GGA-PBE run on 4H-Ge (0001) surface, 13.1 Å layer with hydrogen surface passivation finished: CBM depth below vacuum = 4.09 eV
RPBE run on MgSi (010) surface (P-1, triclinic), 5.8 Å thick finished: calculated band gap = 0.00 eV
GGA-PBEsol run on Hf₂TiSiO₈ (P2, monoclinic) (remark: doubtful: the cell and its end members may not have kept one structure) finished: enthalpy of mixing ΔH_mix from the P2/c end members HfTiO₄ and HfSiO₄ = -5.750 meV atom⁻¹
GGA-PBEsol run on FePtPd₂Ni₄ (P4mm, tetragonal), iridium dopant on a platinum site (Ir(Pt)), 1/4 substitution finished: energy of substitution = 0.65 eV
GGA-PBE run on PtCuAl₃ (11-20) surface (P3m1, trigonal), 6.4 Å thick finished: density of states within about 0.2 eV of the Fermi energy = 0.341 states/eV per atom
GGA-PBE run on Ga₂AlAsSb₂ (100) surface (Imm2, orthorhombic), 8.6 Å thick finished: mean distance to the closest neighbouring atom = 2.580 Å, geometric slab thickness excluding atomic radii = 7.112 Å, shortest nearest-neighbor distance = 2.454 Å
LDA run on CoNiB₂ (010) surface (Pmc2₁, orthorhombic), 7.8 Å thick finished: density of states within about 0.2 eV of the Fermi energy = 0.598 states/eV per atom
GGA-PBEsol run on Ta2NbAsC2 (Pm) finished: density of states within about 0.4 eV of the Fermi energy = 0.533 states/eV per atom
GGA-PBEsol run on NiSi2, (111) film, about 12 Å thick, with Ti for the outermost Si finished: maximum spin magnetic moment on a single atom = 0.121 μ_B
GGA-PBEsol run on KO₃Br (11-20) surface (R3m, rhombohedral), 14.8 Å thick finished: E_surf = 0.16 J/m²
HSE06@PBE run on Pd₃P₂S₈ (P-3m1, trigonal) finished: calculated width of the largest electronic gap close to EF = 2.544 eV, calculated E_LUMO − E_HOMO = 2.544 eV [lab value: band gap 2.2 eV]
MACE-MPA-0 (machine-learned potential) run on TiNbCoRu (Imma, orthorhombic) finished: formation enthalpy = -0.32 eV/atom
HSE run on AlBSbP (I2₁2₁2₁, orthorhombic) (remark: doubtful: it includes the strain energy of another functional's geometry) finished: enthalpy of mixing ΔH_mix from the P-4m2 end members AlBSb₂ and AlBP₂ = 40.02 meV atom⁻¹
PW91 run on Mg₃FeF₈ (Cmmm, orthorhombic), neutral missing fluorine atom (v(F)) (site 2 of 3), 24-atom simulation cell, with respect to the elemental phases (remark: doubtful: it includes the strain energy of another functional's geometry) finished: formation enthalpy = 6.50 eV
LDA run on NaHgH₃ (Pm-3m, cubic) finished: calculated band gap = 0.00 eV
PBE+D3(BJ) run on TiSnTaS6 (P3m1), neutral Ti vacancy, 36-atom cell finished: density of states within about 0.4 eV of the Fermi energy = 0.394 states/eV per atom
MACE-MPA-0 (machine-learned potential) run on ordered In₀.₅Ga₀.₅Te (11-20) surface (R-3m, rhombohedral), 8.6 Å thick finished: E_surf = 0.20 J/m²
GGA-PBEsol run on ordered Ga₀.₈₇₅Al₀.₁₂₅P (P3m1, trigonal), neutral aluminum antisite on the gallium site (Al(Ga)) (site 6 of 7), supercell of 48 atoms finished: average outward displacement of the defect's nearest neighbors = 0.006 Å, largest displacement magnitude among host-lattice atoms = 0.007 Å
r²SCAN run on hexagonal diamond Si (11-20) surface (P6₃/mmc, hexagonal), 3.8 Å layer with hydrogen surface passivation finished: CBM depth below vacuum = 2.42 eV
GGA-PBEsol run on ScZnAlO₄ (11-20) surface (R3m, rhombohedral), 6.4 Å thick finished: E_surf = 1.20 J/m²
PBE+D3 run on Cs₂CdHgF₆ (Fm-3m, cubic) (remark: doubtful) finished: directional harmonic mean hole mass ⟨1/mh*⟩⁻¹ = 0.937 m_0
LDA run on Al4HfZrC5 (R3m), neutral Hf-on-Al antisite (site 2 of 4), 33-atom cell, from the pure elements (remark: doubtful: it includes the strain energy of another functional's geometry) finished: formation enthalpy = -0.58 eV
rev-vdW-DF2 run on PbHgTe₂ (P3m1, trigonal), atomically thin sheet, 1L finished: conduction-band effective mass = 0.06 m_0
PBE+D3 run on SiS₂, gallium dopant on a silicon site (Ga(Si)) in a sheet, 1/8 substitution finished: total spin magnetic moment of the cell = 0.999 μ_B, maximum spin magnetic moment on a single atom = 0.129 μ_B
PET-OMat-S (machine-learned potential) run on InGaAl2O6 (R3), neutral Ga vacancy, 40-atom cell, from the pure elements finished: formation enthalpy = 8.54 eV
GGA-PBEsol run on Ti₂AlC MAX phase, zinc dopant on an aluminum site (Zn(Al)), with 25% zinc finished: lattice constant a = 3.035 Å, lattice constant c = 13.62 Å, ⟨d⟩ from the doped site to its 12 NNs = 2.938 Å, volumetric strain based on volume per atom = -0.423 %
rev-vdW-DF2+U run on TiRuO₃ (R3c, rhombohedral) finished: directional harmonic mean hole mass ⟨1/mh*⟩⁻¹ = 1.186 m_0
LDA run on Ti2NbN3 (I4/mmm), (001) surface, 19.2 Å film finished: electron work function = 3.59 eV
HSE06@PBE run on Ga₃Te₂Se, neutral missing gallium atom (v(Ga)) (site 6 of 6) in a sheet, supercell of 36 atoms (remark: doubtful) finished: total spin magnetic moment of the cell = 1 μ_B, maximum spin magnetic moment on a single atom = 0.176 μ_B
LDA run on SnSi₅C₄Ge₂ (P1, triclinic), neutral tin antisite on the silicon site (Sn(Si)) (site 1 of 5), supercell of 24 atoms finished: density of states within about 0.4 eV of the Fermi energy = 0.169 states/eV per atom
GGA-PBEsol run on Sn3SiGe2O12 (P2) (remark: doubtful: it includes the strain energy of another functional's geometry) finished: enthalpy of mixing ΔH_mix from the P2 end members SnSiO₄ and SnGeO₄ = 7.860 meV atom⁻¹
LAK run on ordered Ga₀.₂Al₀.₈Sb (100) surface (Imm2, orthorhombic), 8.7 Å thick finished: ionisation energy = 4.99 eV